r2SCAN+rVV10 run on CeCo2Si2 (I4/mmm), (100) slab, 5.8 Å film (remark: doubtful) finished: DOS within ~0.2 eV of EF = 1.522 states/eV per atom
GGA-PBE run on NiSi (Pmmn) (remark: doubtful: it includes the strain energy of another functional's geometry) finished: formation energy = -0.4 eV per atom; vs measured: NiSi (Pnma): formation enthalpy = -20.6 kcal/mol (298 K)
r²SCAN run on zinc-blende AlAs finished: volume per atom = 23 Å^3/atom; vs measured: volume = 22.67 Å³/atom (diffraction)
PET-MAD-S 1.6 (machine-learned potential) run on Ga2SbP (P-4m2) finished: VRH shear modulus G = 37.53 GPa, polycrystalline Young's modulus (Hill) = 93.40 GPa, energy relative to the composition-weighted average of GaP and GaSb in their F-43m forms = 78.22 meV atom⁻¹, νH = 0.244, longitudinal sound speed in the polycrystalline material = 4.716 km/s, polycrystalline shear wave velocity = 2.744 km/s
r²SCAN run on MoV4Si3 (I4/mcm) finished: DOS within ~0.4 eV of EF = 0.671 states/eV per atom
r2SCAN+D3(BJ) run on GaAlAs2, (11-20)-oriented film, about 10 Å thick ({110} on the underlying cubic axes), with Sb for the outermost As finished: valence band maximum below the vacuum level = 4.9 eV
PBEsol+D3 run on InAlPAs (R3m), neutral In vacancy, 28-atom cell (remark: doubtful: the moment doesn't fit the electron count, so bands are partly filled on this k-mesh) finished: net spin magnetic moment per cell = 0.809 Bohr magnetons, largest local spin magnetic moment μ_spin = 0.175 Bohr magnetons
BLYP run on Al4P2AsSb (Pmm2) finished: volume per atom = 25 Å^3/atom